1. CaCo2Ge2 in I4/mmm: MACE-MPA-0 (machine-learned potential) average volume per atom 16.3 Å³/atom
2. La2ScSn2 in Immm: optB86b-vdW (remark: doubtful: it includes the strain energy of another functional's geometry) formation enthalpy -0.72 eV atom⁻¹
3. Sc2YAlO6 in R-3: PET-MAD-S 1.6+D3(BJ) (machine-learned potential) single-crystal elastic constant C44 60.12 GPa, VRH Poisson's ratio 0.274, polycrystalline P-wave velocity 8.021 km/s, speed of sound (shear waves, polycrystal) 4.476 km/s, Θ_D (elastic) 653.9 K
4. La3LuS6 in No. 156: r2SCAN meta-GGA low-frequency dielectric constant 19.8
5. MgZn2P2 in No. 164: PET-OMat-S (machine-learned potential) minimum optical phonon frequency ω_min at the Γ point (imaginary modes negative) 95.23 cm⁻¹, lattice thermal conductivity (κ_xx + κ_yy + κ_zz)/3 at 300 K 2.502 W/(m·K), lattice thermal conductivity perpendicular to the c axis at 300 K 2.770 W/(m·K), κ_L along the c axis at 300 K 1.965 W/(m·K), average lattice thermal conductivity of the isotopically pure crystal at 300 K 2.524 W/(m·K)
6. V3P in No. 223: MS1 formation enthalpy -0.64 eV atom⁻¹
7. Ca6MgCd3In2 in No. 107, same cell size and shape as Ca6MgCd3Al2: SevenNet-0 (machine-learned potential) minimum optical phonon frequency ω_min at the Γ point (imaginary modes negative) 37.03 cm⁻¹
8. Sr4SnTe5 in I4/mmm, -1.5% uniaxial strain along [001]: MACE-MPA-0 (machine-learned potential) average volume per atom 36.6 Å³/atom
9. CsCu2BiCl6 in No. 148, -2% strain applied along the [0001] axis: DFT-LDA average volume per atom 30.5 Å³/atom
10. Ba2H3Br in P-3m1: AM05 minimum optical phonon frequency ω_min at the Γ point (imaginary modes negative) 67.75 cm⁻¹, average high-frequency dielectric constant 4.463, long-wavelength index of refraction (isotropic average) 2.113, refractive index difference n_e − n_o -0.133
11. CsRb2TlCl4 in No. 139: PET-OMat-S+D3(BJ) (machine-learned potential) formation enthalpy -1.96 eV atom⁻¹
12. TiNbAl4 in No. 216: DFT (PBEsol) minimum optical phonon frequency ω_min at the Γ point (imaginary modes negative) 109.5 cm⁻¹, λ 0.286, mean free path of electrons at 300 K 6.869 nm
13. BaMg4GeSi2 in No. 123: DFT (PBEsol) bulk modulus K 53 GPa
14. GeSi3 in No. 156, -1.2% equibiaxial strain in (0001): WC energy difference ΔE with respect to the unstrained lattice 4.145 meV atom⁻¹, average in-plane stress (tensile positive) -2.689 GPa
15. MgYAu2Cd2 in No. 164, +0.5% equibiaxial strain in (0001): PET-MAD-S 1.6 (machine-learned potential) energy difference ΔE with respect to the unstrained lattice 0.619 meV atom⁻¹, average in-plane stress (tensile positive) 0.918 GPa
16. CsMgAgTe2 in No. 67: HSEsol computed direct band gap 3.120 eV
17. ZrTi2B2 in No. 139: SevenNet-0 (machine-learned potential) bulk modulus K 133 GPa
18. CuAu in No. 51: PET-OMAD-S (machine-learned potential) (remark: without LO-TO splitting) highest optical phonon frequency at Γ 194 cm⁻¹
19. iron monoboride (FeB) in No. 187: r2SCAN meta-GGA average volume per atom 8.0 Å³/atom; vs measured: FeB (Pnma): volume 8.23 Å³/atom (300 K, diffraction)
20. Ti4MoIr3 in No. 123: DFT (PBEsol) electronic DOS in a window of about ±0.2 eV centered on the Fermi energy 0.866 states/eV per atom
21. CoRhAs2 in No. 31: r2SCAN+rVV10 average volume per atom 14.3 Å³/atom
22. LaMn2Ge2N in No. 65, +1% equibiaxial strain in (001): PBEsol+DMFT computed VBM–CBM gap 0.00 eV
23. Mg2Pd2Al in No. 71, under uniaxial strain of +1.5% in the [001] direction, other dimensions fixed: LAK electronic DOS in a window of about ±0.2 eV centered on the Fermi energy 0.363 states/eV per atom
24. stannite copper zinc germanium sulfide in No. 121, same cell size and shape as Cu2ZnSnS4: DFT-LDA (remark: doubtful: the gap is so narrow that the bands may be crossed or inverted) computed direct band gap 0.141 eV; vs measured: unstrained Cu2ZnGeS4 (stannite, I-42m): band gap 2.25 eV (300 K, direct)